| Formula | Space group | Case | Theory | Remark | Result | measured |
|---|---|---|---|---|---|---|
| Y2Mn2B7C | Pmc21 | - | r²SCAN | - | D_calc 5.43 g cm⁻³; E_coh per atom 6.05 eV atom⁻¹; total DOS at the Fermi energy 0.272 per eV per atom | - |
| ZnCo2N2 | P-3m1 | - | r²SCAN | - | E_f 0.27 eV atom⁻¹ | - |
| HoGa₂ (101̄1) | P6/mmm, hexagonal | - | r²SCAN | on (10−11), next to Ga and Ho | r2SCAN energy of H₂ fragments coadsorbed on neighboring sites -0.45 eV | - |
| CuTcO4 | C2/m | - | r²SCAN | - | relative area of the most exposed facet family in the Wulff construction 83 %; flatness of the Wulff construction 1.06; elongation of the Wulff shape 2.57; E_form (5 nm NP) -1.245 eV atom⁻¹ | - |
| Ac₂Te₃O₁₂ | C2/c, monoclinic | - | HSE06 | - | total magnetic moment per atom 0.00 μ_B/atom | - |
| Cu2MgSiTe4 | Pmn21 | - | r²SCAN+rVV10 | - | total magnetic moment per atom 0.00 μ_B/atom | - |
| BaSr₃Ti₂O₈ | P4mm, tetragonal | - | HSE06 | - | E_f -3.13 eV atom⁻¹ | - |
| PdAu6Tl | I4/mmm | - | r²SCAN | - | D_calc 17.25 g cm⁻³; E_coh per atom 3.37 eV atom⁻¹; total DOS at the Fermi energy 0.282 per eV per atom | - |
| Sr₃Sn₂Se₅ | P1̄, triclinic | - | HSE06 | - | calculated Eg (direct) 1.94 eV; calculated E_gap with SO coupling 1.68 eV | - |
| Hf₂N₂Te | Immm, orthorhombic | - | HSEsol | - | E_f -1.62 eV atom⁻¹ | - |
| Mg₂Sn₃Se₈ | P2/c, monoclinic | - | r²SCAN+rVV10 | - | calculated E_gap 0.52 eV | - |
| GdMg₃N₃ | P6₃/mmc, hexagonal | - | r²SCAN | - | E_f -1.12 eV atom⁻¹ | - |
| ZnBeTe₂ | I4̄2d, tetragonal | - | r²SCAN | - | average volume per atom 25.4 Å^3/atom | - |
| KCuHfTe₃ | Cmcm, orthorhombic | neutral copper-site vacancy (VCu) | r²SCAN+rVV10 | - | change in total cell magnetization due to one vacancy 0.00 Bohr magnetons | - |
| CuAl2Hf2N5 | R-3m | (0001) surface | r²SCAN | may be polar | E_surf 2.35 J/m2 | - |
| La₄GeS₂ | Cmcm, orthorhombic | - | r²SCAN | the magnetic order is undecided | total magnetic moment per atom 0.11 μ_B/atom | - |
| TiCdAl₂As₄ | I4̄, tetragonal | - | DD-r²SCANH with spin-orbit coupling | - | energy by which the lowest direct gap exceeds the band gap with the DD-r2SCANH functional 0.25 eV | - |
| SbAsTe₃ | P31c, trigonal | - | r²SCAN+rVV10 | - | D_calc 6.06 g cm⁻³; energy above the lowest-energy combination of other phases 31 meV per atom; E_coh per atom 2.71 eV atom⁻¹ | - |
| Cs₁₂Zn₅GeSe₁₂ (010) | P1, triclinic | - | r²SCAN+rVV10 | - | E_surf 0.19 J/m2 | - |
| CuTe | P-3m1 | - | r²SCAN | - | average volume per atom 24.1 Å^3/atom | CuTe (Pmmn): volume = 22.45 Å³/atom (diffraction) |
| Ag6Mn5AuF36 | P-1 | - | r²SCANh | - | E_f -1.98 eV atom⁻¹ | - |
| CoNiGa₂ | Fm3̄m, cubic | non-spin-polarized | r²SCAN | - | calculated E_gap 0.00 eV | - |
| LiAc₃GeTe₃ | I4₁32, cubic | - | r²SCAN+rVV10 | - | average volume per atom 35.3 Å^3/atom | - |
| ordered In₀.₂₅Ga₀.₇₅N | Cm, monoclinic | - | r²SCAN+rVV10 | - | average volume per atom 12.3 Å^3/atom | - |